Computed values

The (101) surface of Ti4TaAl5 (space group P4/mmm) (8.3 Å film) was studied in PBEsol, where its surface energy equals 2.23 J/m².
Within HSE06, Au₃InSb₂ (space group I4/mmm, tetragonal) is found to have a calculated band gap of 0.00 eV.
Within PBEsol+DMFT, CaNi2O5 (space group Pmmn) is found to have a calculated band gap of 0.00 eV.
The Mo_{Al} (q = 0) defect in AlMoCN (space group P3m1, trigonal) (36-atom cell) was studied in r2SCAN, where its mean outward shift of the defect site's first shell of neighbours equals 0.056 Å and its largest shift of a host atom equals 0.255 Å.
Within rev-vdW-DF2, In₂Ga₂SSe₃ (space group Pm, monoclinic) (remark: without LO-TO splitting) is found to have a highest zone-center phonon frequency of 288 cm⁻¹.
Within HSE06, the (110) face of platinum digermanide (PtGe₂) (space group Pnnm, orthorhombic) (16.9 Å film) is found to have a calculated band gap of 0.00 eV. As measured, bulk PtGe2 (Pnnm) has a band gap of 0 eV (metallic, no gap).
Nb4InC2Se (space group P-6m2) was studied in LAK, where its density of states within about 0.4 eV of the Fermi level equals 0.418 states/eV per atom.
Within PBEsol, the Y_{Co} (q = 0) defect (next to 1 Co) in Y₃Co₃In (space group Cmcm, orthorhombic) (42-atom cell) is found to have a density of states within about 0.4 eV of the Fermi level of 0.946 states/eV per atom, a spin polarisation near the Fermi level of -7.02 %, a net spin moment of the cell of 4 μB and a largest spin moment on one atom of 0.617 μB.
The V_{Ti} (q = 0) defect in Ti₃In (space group Pm-3n, cubic) (32-atom cell, In-rich) was studied in PBEsol, where its formation energy equals 1.86 eV.
H₃GaNF₃ (space group Aem2, orthorhombic) was studied in PBEsol, where its volume equals 9.0 Å³ per atom. When it is measured, the volume is 9.14 Å³/atom (diffraction).
Within HSE06, the (100) face of Ir₈Co (space group I4/mmm, tetragonal) (12.1 Å film) is found to have a density of states within about 0.2 eV of the Fermi level of 0.787 states/eV per atom, a spin polarisation near the Fermi level of -0.79 % and a largest spin moment on one atom of 2.333 μB.
The In_{Mg} (q = 0) defect in Mg₂In₃ (space group R-3m, rhombohedral) (35-atom cell, In-rich) was studied in LDA (remark: doubtful: it includes the strain energy of another functional's geometry), where its formation energy equals 0.07 eV.
Within HSE06, the (010) face of La₄BBrCl₄ (space group C2/m, monoclinic) (8.2 Å film) (remark: doubtful: it includes the strain energy of another functional's geometry) is found to have a surface energy of 0.61 J/m².
The (110) face of Nb₂WMo (space group Fm-3m, cubic) (6.8 Å film) was studied in r2SCAN, where its mean distance to the nearest neighbour equals 2.756 Å, its distance between the film's outermost nuclei equals 4.517 Å and its shortest distance between two atoms equals 2.736 Å.
Within SevenNet-l3i5 (machine-learned potential), Ba₂Sr₂Ge₂AsSe₇ (space group P1, triclinic) (far pair) is found to have an interaction energy of the pair (negative for attraction) of -0.184 eV.
Na3CaTa4N8 (space group R-3m) was studied in PET-MAD-S 1.6 (machine-learned potential), where its elastic Debye temperature equals 541.9 K.
Be₁₃AsTe₁₂ (space group P1, triclinic) (close pair) was studied in rVV10 (remark: doubtful), where its interaction energy of the pair (negative for attraction) equals 0.053 eV.
A (11-20)-cut slab of Ta₂Nb₂C₃ (about 8 Å thick (on the ordered crystal's own axes), with Ti for the outermost Ta) was studied in HSE06, where its calculated band gap equals 0.00 eV.
Zn₂Ge₂SbP₃ (space group C2, monoclinic) was studied in AM05 (remark: doubtful), where its mean electron effective mass equals 0.08 electron masses.
Within rVV10, Ge2SSe3 (space group Cm) is found to have a formation energy of -0.21 eV per atom.
Within LDA, WAl₅ (space group P6₃22, hexagonal) is found to have a density of states within about 0.4 eV of the Fermi level of 0.188 states/eV per atom.
Within r2SCAN+D3(BJ), the (110) face of NH₄At (space group P-43m, cubic) (9.2 Å film) is found to have an ionization potential of 5.04 eV.
Within LDA, the In_{Si} defect in HfNi₂Si₂ (space group I4/mmm, tetragonal) (1 in 10) (remark: doubtful: it includes the strain energy of another functional's geometry) is found to have a substitution energy of 2.58 eV.
Within HSE06, a neutral O vacancy (next to 2 Sb and 1 V) in SbVO4 (space group I41md) (24-atom cell) is found to have a calculated widest gap near the Fermi level of 0.284 eV, a calculated gap between filled and empty levels of 0.260 eV, a net spin moment of the cell of 6 μB and a largest spin moment on one atom of 1.627 μB.